compound; symmetry; system; experimental value; theory; remark; result
rutile CoF₂; -; neutral Co vacancy defect (Vac_Co), 24 atoms per supercell; -; DFT (PBEsol); -; max. atomic spin moment m_s 2.814 μ_B
InGaSSe; -; Mg substitutional on In (Mg_In) in a sheet, 1 out of 9; -; DFT (PBE); -; max. atomic spin moment m_s 0.176 μ_B
Na2CeYSe4; C2/m; -; -; DFT (PBEsol); -; max. atomic spin moment m_s 0.921 μ_B
Fe2TiO5; Cmcm; (001) surface, 15.2 Å film; -; DFT (PBE); not the ground state; max. atomic spin moment m_s 3.617 μ_B
rhombohedral CrBr₃; -; free-standing 2D crystal, 2 monolayers; -; LDA (VWN); -; max. atomic spin moment m_s 2.811 μ_B
CrTaO₄ (110); I4₁md; 7.0 Å thick; -; r2SCAN meta-GGA; -; max. atomic spin moment m_s 2.397 μ_B
Mn6TeSe5; R32; -; -; AM05; -; max. atomic spin moment m_s 4.192 μ_B
Ba4AlFeNb2O12; Amm2; -; -; TPSS; doubtful; "max. atomic spin moment m_s 0.991 μ_B; ΔH_mix relative to Ba₂FeNbO₆ (Pmm2) and Ba₂AlNbO₆ (Pmm2) 29.62 meV/atom"
FeAsTe₃; -; free-standing 2D crystal; -; RPBE; -; max. atomic spin moment m_s 0.764 μ_B
PX-phase PbTiO₃; -; vanadium substitutional on Ti, dopant: V, 25%; -; DFT (PBE); doubtful; max. atomic spin moment m_s 0.664 μ_B
MnFeAlGaF₁₀; Cm; -; -; r2SCAN+rVV10; -; "max. atomic spin moment m_s 4.124 μ_B; ΔH_mix relative to MnFeGa₂F₁₀ (C2/m) and MnFeAl₂F₁₀ (C2/m) 1.540 meV/atom"
Mn₂PAsS₆; -; free-standing 2D crystal; -; DFT (PBE); -; max. atomic spin moment m_s 1.984 μ_B
MnBi₂Se₂Te₂; R3̄m; free-standing 2D crystal, 2 monolayers; -; PBE+D3(BJ); -; max. atomic spin moment m_s 4.271 μ_B
ZnCdCr₄S₈; F4̄3m; -; -; DFT (PBE); -; "max. atomic spin moment m_s 2.909 μ_B; ΔH_mix relative to ZnCr₂S₄ (Fd3̄m) and CdCr₂S₄ (Fd3̄m) 7.096 meV/atom"
FeCo; Pm-3m; -; ordered moment 2.8 μB (for Fe, ordered alloy, approximate, neutron diffraction and magnetization); r2SCAN meta-GGA; -; max. atomic spin moment m_s 2.986 μ_B
K₃TaNb₂O₉; P4mm; neutral Nb vacancy defect (Vac_Nb) (site 1 of 2), 30 atoms per supercell; -; DFT (PBE); -; max. atomic spin moment m_s 0.579 μ_B
FeCo₅ (112̄0); P6̄m2; 4.9 Å thick; -; r2SCAN meta-GGA; -; max. atomic spin moment m_s 3.085 μ_B
MnPtS4; P2/m; sheet, 2 layers; -; r2SCAN meta-GGA; -; max. atomic spin moment m_s 3.180 μ_B
MnZn4Se5; R3m; (11-20) surface, 8.2 Å film; -; DFT (PBE); -; max. atomic spin moment m_s 4.186 μ_B
WMoO₆; P4mm; neutral Mo vacancy defect (Vac_Mo), 32 atoms per supercell; -; DFT (PBEsol); -; max. atomic spin moment m_s 1.814 μ_B
WMoS2Te2; P-6m2; neutral Mo-on-Te antisite, under -1.6% of biaxial strain in the (0001) plane (on the ordered crystal's own axes), 24-atom cell; -; DFT (PBE); -; max. atomic spin moment m_s 0.182 μ_B
CdMnCl₄; -; free-standing 2D crystal; -; HSE06 hybrid DFT; -; max. atomic spin moment m_s 4.480 μ_B
CoCrS₂Br₂; Pmm2; free-standing 2D crystal, thickness 1 layer; -; rev-vdW-DF2; -; max. atomic spin moment m_s 2.762 μ_B
Ge4Si; C2/m; neutral Ge vacancy (site 1 of 4), 30-atom cell; -; DFT-LDA; -; max. atomic spin moment m_s 0.000 μ_B
Mg₂AsI; P3m1; neutral Mg vacancy defect (Vac_Mg) (4-fold site), (0001) biaxial strain ε = -0.75% (indexed on the ordered crystal's axes), 36 atoms per cell; -; HSE03; -; max. atomic spin moment m_s 0.429 μ_B
SnGeO₄; Cmmm; neutral Sn vacancy defect (Vac_Sn), 24 atoms per supercell; -; DFT-LDA; -; max. atomic spin moment m_s 0.599 μ_B
VSnS₄; C2/m; free-standing 2D crystal, 2 monolayers; -; HSE06 hybrid DFT; -; max. atomic spin moment m_s 1.163 μ_B
Cu₃Ni₅; I4/mmm; -; -; r2SCAN meta-GGA; -; max. atomic spin moment m_s 0.594 μ_B
CrAsBr; R3m; -; -; MS2; -; max. atomic spin moment m_s 2.625 μ_B
SbNbO4; Pna21; Sn substituting for Sb, 25% Sn; -; r2SCAN meta-GGA; doubtful; max. atomic spin moment m_s 0.109 μ_B
K₂MnS₂; Ibam; -; ordered moment 2.279 μB (orthorhombic K2MnS2 type, single crystal, for Mn, 4 K, single-crystal neutron diffraction); DFT (PBEsol); -; max. atomic spin moment m_s 4.155 μ_B
Sc5AlN6; P2/m; neutral Sc vacancy (site 2 of 3), 24-atom cell; -; revPBE; -; max. atomic spin moment m_s 0.154 μ_B